crystal	space group	case	measured	functional	remark	result
Zn4Sb2IBr	I-4	-	-	PBEsol	-	volume 29 Å³ per atom
PtCoW<sub>2</sub>	#25	-	-	PBEsol	-	phonon-limited resistivity at 300 K 12 μΩ cm
WMoO6	R3m	at 6 GPa	-	r2SCAN	without LO-TO splitting	highest zone-center phonon 1100 cm⁻¹
Ni<sub>4</sub>PdPt	#216	-	-	PBEsol+DMFT	-	largest lasting moment of a d shell in the paramagnet 0.568 μB; largest instantaneous moment of a d shell 1.044 μB; mass enhancement of the quasiparticles 2.970
Zr<sub>2</sub>Hf<sub>4</sub>Mg<sub>3</sub>	#2	-	-	rev-vdW-DF2	doubtful: the cell isn't fully relaxed	volume 23 Å³ per atom
SnCdO<sub>3</sub>	#161	-	-	r2SCAN	-	mean electronic relative permittivity 4.546; long-wavelength refractive index (mean over directions) 2.132
Zn<sub>2</sub>Au<sub>2</sub>MgSr	#164	-	-	OFR2	-	density of states within about 0.2 eV of the Fermi level 0.398 states/eV per atom
CdCaSrAsSb	#36	-	-	r2SCAN	without LO-TO splitting	highest zone-center phonon 217 cm⁻¹
AlK<sub>3</sub>P<sub>2</sub>	#72	-	-	r2SCAN	-	calculated band gap 1.3 eV
Sc<sub>2</sub>O<sub>2</sub>ClBr	#99	-	-	PBEsol	-	lowest optical phonon at the zone centre (negative if imaginary) 41.91 cm⁻¹; mean electronic relative permittivity 4.540; long-wavelength refractive index (mean over directions) 2.131; birefringence (extraordinary less ordinary index) -0.309
4H-SiC	#186	biaxial ε<sub>∥</sub> = -3.6%, (0001) plane	unstrained SiC (R3m): volume = 10.36 Å³/atom (diffraction)	r2SCAN	-	volume 10 Å³ per atom
Li<sub>2</sub>H<sub>4</sub>O<sub>2</sub>BrI	#25	-	-	PBEsol	-	mean electronic relative permittivity 3.269; long-wavelength refractive index (mean over directions) 1.808
B<sub>6</sub>P<sub>2</sub>AsSb<sub>3</sub>	#156	ε<sub>biax</sub> = -2.4% in the (10-10) plane, all other strains zero	-	HSE06	-	calculated band gap 0.3 eV
Ga<sub>2</sub>MgSe<sub>4</sub>	#166	-	-	rev-vdW-DF2	-	bulk modulus 34 GPa
GaSc<sub>2</sub>Mg	#123	-	-	HSE06	-	volume 21 Å³ per atom
AlGa3P2Bi2	C2	-	-	PET-MAD-S 1.6 (machine-learned potential)	-	formation energy -0.2 eV per atom
Li<sub>3</sub>RuLa<sub>2</sub>	#166	-	-	SCAN+rVV10	-	density of states within about 0.2 eV of the Fermi level 0.492 states/eV per atom
Sn<sub>2</sub>BaCs<sub>2</sub>Te<sub>4</sub>	#12	-	-	r2SCAN	-	volume 43 Å³ per atom
SrO<sub>2</sub>	#63	-	-	r2SCAN	-	calculated band gap 2.9 eV
Te<sub>2</sub>Se	#160	biaxial ε<sub>∥</sub> = -1.2%, (0001) plane	-	r2SCAN+rVV10	-	volume 31 Å³ per atom
PbCaF<sub>6</sub>	#225	at 8 GPa	-	SevenNet-l3i5 (machine-learned potential)	-	volume 18 Å³ per atom
NaTaN2	I-42d	-	-	evGW0@r2SCAN	-	calculated band gap 3.9 eV
Ti<sub>3</sub>MoC<sub>4</sub>	#139	-	-	r2SCAN+SOC	-	volume 10 Å³ per atom
CuPt-ordered AlInP<sub>2</sub>	#160	at 3 GPa	In0.5Al0.5P (zincblende random alloy, F-43m): smallest direct gap = 2.6 eV (film, low-temperature optical absorption)	GW (G₀W₀@PBEsol)	-	calculated smallest direct gap 2.518 eV
GeSi<sub>3</sub>C<sub>3</sub>Sn	#38	-	-	r2SCAN	-	lattice constant a 3.346 Å; lattice constant b 6.881 Å; lattice constant c 9.744 Å; density 4.613 g/cm³; mean distance to the nearest neighbour 1.974 Å
YMgNO	#123	-	-	WC	-	formation energy -2.2 eV per atom
AlGaCdSe<sub>3</sub>Te	#1	-	-	PBEsol	-	calculated band gap 1.6 eV
In<sub>5</sub>Sb<sub>3</sub>Se<sub>3</sub>	#25	-	-	PBEsol	-	volume 33 Å³ per atom
PdPtSn2S8	P-1	+1.2% biaxial strain in the (100) plane	-	r2SCAN+D3(BJ)	-	energy relative to the unstrained cell 3.432 meV/atom; mean in-plane stress, positive in tension 2.174 GPa
ringwoodite (Mg<sub>2</sub>SiO<sub>4</sub>)	-	biaxial ε<sub>∥</sub> = +1%, (110) plane	unstrained Mg2SiO4 (forsterite, Pnma): band gap = 8.7 eV (300 K, normal-incidence specular reflectance)	PBEsol	-	calculated smallest direct gap 4.747 eV
Y<sub>2</sub>Mg	#123	-	-	optB86b-vdW	-	density of states within about 0.4 eV of the Fermi level 1.326 states/eV per atom
CdAg<sub>2</sub>GeSeTe<sub>3</sub>	#8	+2% [100] uniaxial strain	-	r2SCAN	-	lowest optical phonon at the zone centre (negative if imaginary) 27.09 cm⁻¹